Calculations on ZnGeAs2 (space group Pna2_1, #33) with HISS yield a V/N of 22.3 Å3/atom. Measurements on ZnGeAs2 (I-42d) find a volume of 22.40 Å³/atom (diffraction).
Calculations on Mg2GeO4 (space group Fd-3m, #227) (-2% biaxial strain in the (001) plane) with PBEsol yield a V/N of 9.9 Å3/atom. Experimentally, unstrained Mg2GeO4 (Fd-3m) has a volume of 10.01 Å³/atom (diffraction).
With PET-MAD-S 1.6 (machine-learned potential), we obtain for Al2Se3 (space group Cc) a V/N of 25.3 Å3/atom. Measurements on Al2Se3 (Cc) find a volume of 24.63 Å³/atom (diffraction).
With PBEsol, we obtain for Ga4BP4Sb (space group R3m, #160) (at 9 GPa) a V/N of 18.1 Å3/atom.